In the lab, CsCdCl3 (P63/mmc) shows an optical gap of 4.75 eV (optical absorption). With DFT-HSE06, we obtain for cubic cesium cadmium chloride [Pm$\bar{3}$m] a calculated band gap of 3.1 eV.
With PET-MAD-S 1.6 (machine-learned potential), we obtain for InBSbAs [R3m] a lowest optical phonon at the zone centre (negative if imaginary) of 27.28 cm⁻¹.
With PET-MAD-S 1.6+D3(BJ) (machine-learned potential), we obtain for Y$_6$ScAlN$_8$ [C2/m] (remark: without LO-TO splitting) a highest zone-center phonon of 615 cm-1.
As measured, Au (Fm-3m) at ambient pressure has a volume of 16.88 Å³/atom (293 K, diffraction). Calculations on fcc gold (at a pressure of 2.5 GPa) with DFT-PBEsol yield a volume of 17 Å³/atom.
With DFT-PBEsol, we obtain for Pb$_3$Zn$_2$SeTe$_4$ [C2/m] (+1.6% [100] uniaxial strain) an energy relative to the unstrained cell of 0.269 meV/atom and a uniaxial stress, positive in tension of 0.177 GPa.
Calculations on In$_3$AlSb$_3$As [Pmmm] (+1.6% [100] uniaxial strain) with DFT-PBEsol yield a density of states within about 0.2 eV of the Fermi level of 0.553 states/eV per atom.
With rSCAN, we obtain for cesium thallium trichloride [Fm$\bar{3}$m] a formation energy of -1.5 eV/atom.
With MACE-MPA-0+D3(BJ) (machine-learned potential), we obtain for WMoSe$_2$Te$_2$ [P$\bar{6}$m2] (biaxial ε$_∥$ = +2.4%, (0001) plane) an energy relative to the unstrained cell of 13.91 meV/atom and a mean in-plane stress, positive in tension of 4.108 GPa.
In experiments on Cu (Fm-3m), the shear modulus is 48 GPa (fcc), the Young's modulus is 117 GPa (fcc), the C11 is 168 GPa (single crystal, 300 K), the C12 is 122.5 GPa (fcc), the C44 is 75.3 GPa (cubic, single crystal, 298 K, adiabatic) and the Poisson's ratio is 0.35 (fcc, 293 K). Calculations on fcc copper with SevenNet-0 (machine-learned potential) yield a shear modulus (Hill average) of 37.86 GPa, a Young's modulus (Hill average) of 104.4 GPa, an elastic constant C11 of 175.8 GPa, an elastic constant C12 of 126.6 GPa, an elastic constant C44 of 50.51 GPa and a Poisson's ratio (Hill average) of 0.378.
Calculations on HfNbN$_2$ [P$\bar{6}$m2] with DFT-PBE yield a density of states within about 0.2 eV of the Fermi level of 0.414 states/eV per atom, a mean Fermi velocity of 3.569 10⁵ m/s, a shear modulus (Hill average) of 170.1 GPa, a Young's modulus (Hill average) of 422.0 GPa, an elastic constant C11 of 504.6 GPa and an elastic constant C12 of 167.2 GPa.
In experiments on unstrained SnO2 (P42/mnm), the volume is 11.92 Å³/atom (diffraction). With rigid-ion Morse (force field), we obtain for rutile tin dioxide (biaxial ε$_∥$ = +1%, (001) plane) a volume of 12 Å³/atom.
With DFT-PBE, we obtain for Sr$_2$ZrTiO$_6$ [P4mm] an energy relative to the Amm2 structure of 7.86 meV/atom.
Calculations on gamma-Si3N4 [Fd-3m] with r2SCAN+D4 yield an energy relative to the P31c structure of 135.0 meV/atom.
Experiment gives Ag (Fm-3m) at ambient pressure a volume of 17.05 Å³/atom (293 K, diffraction). Calculations on silver [Fm$\bar{3}$m] (at a pressure of 3 GPa) with PBE+D3(BJ) yield a volume of 16 Å³/atom.
In experiments on Al2Se3 (wurtzite, P63mc), the band gap is 3.1 eV (298 K). With DFT-PBEsol, we obtain for aluminum selenide [R3] a calculated smallest direct gap of 1.136 eV.
Calculations on GeZn3O4 [P4/mmm] with DFT-r2SCAN yield a calculated band gap of 0.0 eV.